Simulation summary

Cd31CmAsTe24S7 (space group Cm) / r2SCAN+rVV10 / volume: 32.3 Å^3/atom
emplectite BiCuS₂ / r2SCAN+rVV10 / volume: 21.6 Å^3/atom; vs experiment: volume = 21.85 Å³/atom (diffraction)
Ti₃TaAl₈ (space group #44) / r2SCAN meta-GGA / formation energy: -0.42 eV per atom
Mg₁₁InSe₄S₈ (space group #1) / r2SCANh / formation energy: -1.50 eV per atom
Cu12Hg5BeSn6Se18S6 (space group P1) / HSEsol / formation energy: -0.42 eV per atom
Pd6Ge2Te (space group P-62c) / r2SCAN+rVV10 / theoretical density: 10.58 g/cm3 / cohesive energy: 4.57 eV per atom / Fermi-level density of states: 0.421 per eV per atom
MnGa₂O₄ (space group #227) / r2SCAN+U / compression modulus: 185 GPa
Sc11Ti13N22 (space group C2/m) / r2SCAN meta-GGA / G: 169 GPa / elastic modulus: 406 GPa